Calculations on the (110) facet of niobium phosphide (NbP) (I41md) (4.7 Å slab) with PBE yield a work function φ of 4.67 eV.
Calculations on a Vac_Al^{×} center in fluorite-type CuAl2 (supercell size: 24 atoms) with PBEsol+D3(BJ) yield a density of states within about 0.4 eV of the Fermi energy of 0.335 states/eV per atom.
Calculations on Cd substituting for Hg in BaHg (Pm-3m) (1 in 16) with PET-MAD-S 1.6 (machine-learned potential) yield a ΔE_sub of 0.44 eV.
With PBEsol, we obtain for the (111) facet of fluorite-type CoSi2 (Fm-3m) (12.3 Å slab) a surface energy per unit area of 1.72 J/m².
Calculations on In4AsP3 (P-43m) with r2SCANh yield a computed energy band gap of 1.06 eV.
Experiment gives bulk SnCa2 (Pnma) a band gap of 0.9 eV (298 K, from conductivity slope or optical absorption edge, not stated which). With rev-vdW-DF2, we obtain for the (001) facet of orthorhombic SnCa2 (9.6 Å slab) a computed energy band gap of 0.00 eV.
As measured, SiO2 (amorphous) has a mean surface energy of 0.259 J/m² (296 K, surface in air, HF solution calorimetry). With non-SCC DFTB (tight binding), we obtain for the (100) surface of α-cristobalite SiO2 (P41212) (5.1 Å film) a surface energy per unit area of 0.88 J/m².
With r2SCAN+D3(BJ), we obtain for a 2D form of tungsten rhenium sulfide (WReS4) (C2/m) (2 monolayers) a work function φ of 4.36 eV.
Calculations on the (100) facet of intermetallic Ag2CoSn (P4/nmm) (4.1 Å slab) with optB88-vdW (remark: doubtful: it includes the strain energy of another functional's geometry) yield a surface energy per unit area of 1.08 J/m².
With PW91, we obtain for niobium lead sulfide (NbPbS2) (P63/mmc) a density of states within about 0.4 eV of the Fermi energy of 0.328 states/eV per atom.
With LAK, we obtain for antifluorite Na2S (Fm-3m) a computed minimum vertical band gap of 3.312 eV.
As measured, Pd2Si (P-62m) has a work function of 5.1 eV (approximate mid-value of reported values). With PBE, we obtain for the (10-10) surface of Pd2Si (P-62m) (17.0 Å film) a work function φ of 4.67 eV.
Calculations on a sheet of ScNbSe2Te2 (Pmn21) (2 layers) with rVV10 (remark: doubtful) yield a work function φ of 5.14 eV.
With PBE, we obtain for the (11-20) facet of magnesium cadmium oxide (MgCd2O3) (P3m1) (7.0 Å slab) an ionisation energy of 5.58 eV.
With PBE, we obtain for a sheet of InSbSe3 an ionisation energy of 5.35 eV.
Calculations on Hg substituting for Ga (site 2 of 8) in Ga4Se3S (P3m1) (12.5% Hg) with HSE06 (remark: doubtful) yield a total spin magnetic moment of the cell of 0.200 Bohr magnetons and a max. atomic spin moment ms of 0.063 Bohr magnetons.
Calculations on HgMg5Cd6S6Te6 (P31m) with PBEsol yield a V/N of 28.7 Å^3/atom.
Calculations on scandium indium nitride (ScInN2) (P4/mmm) with HSE06 yield a computed minimum vertical band gap of 2.081 eV.
Calculations on In5AlN2As3Sb (P1) with r2SCAN yield a formation energy of -0.19 eV/atom.
Calculations on a 2D form of niobium tin sulfide (NbSnS4) (P2/m) (2 monolayers) with PBE+D3(BJ) yield a density of states within about 0.2 eV of the Fermi energy of 0.423 states/eV per atom.
When HfSi2 (Cmcm) is measured, the volume is 16.23 Å³/atom (diffraction). With PET-MAD-S 1.6 (machine-learned potential), we obtain for C49 HfSi2 (Cmcm) a V/N of 16.1 Å^3/atom.
Calculations on Ge5SiN8 (I-4) with HSE06 yield a computed max. energy gap near EF of 3.366 eV and a computed ε(lowest unoccupied) − ε(highest occupied) of 3.366 eV.
Calculations on Zn4Na4SiCSe2 (I4mm) with r2SCAN (remark: doubtful: it includes the strain energy of another functional's geometry) yield a formation energy of -0.30 eV/atom.
With revTPSS, we obtain for a C_N center (site 2 of 4) in Mg2GeSiN4 (Pc) (substituted fraction x = 1/16) (remark: doubtful: it includes the strain energy of another functional's geometry) a ΔE_sub of 3.41 eV.
With PBEsol, we obtain for the (101) facet of epsilon-TiH2 (12.6 Å slab) a density of states within about 0.2 eV of the Fermi energy of 0.507 states/eV per atom.
Calculations on a S_Mo^{×} center in 2H-MoS2 (+1% biaxial (0001) strain, 24-atom supercell, S-rich conditions) with r2SCAN+rVV10 (remark: doubtful: it includes the strain energy of another functional's geometry) yield an E_form of 3.09 eV.
With r2SCAN, we obtain for Ge3Sb2Se3Te3 (Cm) a formation energy of -0.10 eV/atom.
Experimentally, SnTe (Fm-3m) has a = 6.328 Å and a density of 6.445 g/cm³ (single crystal, 300 K). With PBEsol, we obtain for cubic SnTe a cell parameter a of 6.292 Å, a ρ of 6.569 g/cm³, an average nearest-neighbour interatomic distance of 3.146 Å and a mean Sn–neighbor distance (6 nearest neighbors) of 3.146 Å.
Calculations on a F_i^{×} center in GeSi2N4 (Imma) (supercell size: 28 atoms) with PBEsol yield a greatest distance moved by any host atom of 0.107 Å.
Calculations on aluminum gallium nitride (AlGa2N3) (Fmm2) with r2SCAN+rVV10 yield a cell parameter a of 5.677 Å, a unit cell dimension b of 9.845 Å, a lattice parameter c of 5.325 Å, a ρ of 4.651 g/cm³, an average nearest-neighbour interatomic distance of 1.818 Å and a mean interlayer distance of 2.839 Å.
Calculations on the (11-20) facet of AlInPAs (R3m) (6.1 Å slab) with PBEsol yield an average nearest-neighbour interatomic distance of 2.429 Å, a slab thickness between the outermost nuclei of 4.856 Å and a shortest interatomic contact of 2.329 Å.
Calculations on CsTlSnCl6 (F-43m) with r2SCAN yield a conduction-band effective mass of 0.55 m_0.